Calculated properties

Formula	Symmetry	System	Functional	Volume [Å³ per atom]	experiment
Er4Zr5Co2As4	P4/mbm, No. 127	-	DFT-PBE	20.3	-
rock salt CuCl	-	-	PBE+D3(BJ)	16.1	CuCl (P63mc): volume = 21.25 Å³/atom (diffraction)
SnSi2Ge3	P3m1, No. 156	-0.8% biaxial strain in the (11-20) plane	DFT-PBE	24.2	-
IrCo	R-3m, No. 166	-	MACE-MPA-0 (machine-learned potential)	13.0	-
NbMoSSe3	P3m1, No. 156	-	PBE+D3(BJ)	19.7	-
Sn4SSeTe2	P2/m, No. 10	+1.5% biaxial strain in the (001) plane	PET-OMAD-S (machine-learned potential)	28.2	-
C15 NaAu2	-	-	DFT-PBE	20.9	volume = 20.16 Å³/atom (diffraction)
rutile TaO2	P4_2/mnm, No. 136	at 9 GPa	rSCAN	11.4	TaO2 (I41/a) at ambient pressure: volume = 11.31 Å³/atom (diffraction)
ReSeO6	P6/mmm, No. 191	at 4.5 GPa	DFT (LDA)	13.5	-
CoAs	Pnma	+1.5% biaxial strain in the (001) plane	DFT-PBE	13.7	unstrained CoAs (Pnma): volume = 13.52 Å³/atom (diffraction)
W6Ag	Fmmm, No. 69	-0.8% biaxial strain in the (100) plane	DFT-PBE	16.3	-
CdSnP2	P3m1, No. 156	at 3 GPa	PET-OMat-S (machine-learned potential)	25.2	-
berthierite (FeSb2S4)	-	-2.4% biaxial strain in the (001) plane	DFT-PBEsol	18.4	unstrained FeSb2S4 (Pnma): volume = 21.65 Å³/atom (diffraction)
ordered Sn0.5Ge0.4Si0.1	Cm, No. 8	+1% uniaxial strain along [010]	DFT-r2SCAN	28.4	-
TiSi	Cmmm	at 2.5 GPa	PET-OMat-S (machine-learned potential)	14.3	-
Li2MgIn	Fm-3m, No. 225	-	PBEsol+D3(BJ)	16.8	-
La2BiTiO6	Fm-3m, No. 225	-	DFT (LDA)	14.1	-
ordered NbW0.5Mo0.5	P2/m, No. 10	-	DFT-r2SCAN	16.7	-
ordered Ta0.5Nb0.5O2	Cmmm, No. 65	-	DFT-PBEsol	11.7	-
CuBiOTe	P4/nmm, No. 129	-	PET-OMat-S (machine-learned potential)	20.0	-
NiSi2	Fm-3m, No. 225	+2.4% biaxial strain in the (001) plane	DFT-PBE	13.7	unstrained NiSi2 (Fm-3m): volume = 13.17 Å³/atom (diffraction)
ordered Sc0.8Al0.2N	C2/m, No. 12	-2% biaxial strain in the (010) plane	DFT-PBE	10.6	-
Mg2TiGeO6	R3, No. 146	+1.2% biaxial strain in the (0001) plane	DFT-PBEsol	10.2	-
M'-type YTaO4	-	+3% biaxial strain in the (100) plane	PET-MAD-S 1.6 (machine-learned potential)	12.7	unstrained YTaO4 (P2/c): volume = 12.25 Å³/atom (diffraction)
ZrTaCl6	Fm-3m	-	DFT-PBEsol	28.9	-
La2FeCoO6	P-1, No. 2	+4.5% uniaxial strain along [100]	DFT-PBEsol	11.4	-
Lu3Fe2Si3	Cmcm, No. 63	-	DFT-PBE	17.2	-
ZrPtGe	F-43m, No. 216	-	DFT-PBE	19.9	ZrPtGe (Pnma): volume = 16.91 Å³/atom (295 K, diffraction)
fluorite-type PtGa2	Fm-3m, No. 225	-	DFT-PBEsol	17.4	volume = 17.21 Å³/atom (diffraction)
Pb2SeTe	P4/mmm	-	PET-MAD-S 1.6 (machine-learned potential)	32.5	-
CdNi2O4	Fd-3m, No. 227	-	DFT-PBEsol	10.8	-
Li4CuInSn2	R-3m, No. 166	-	PBE+D3(BJ)	16.6	-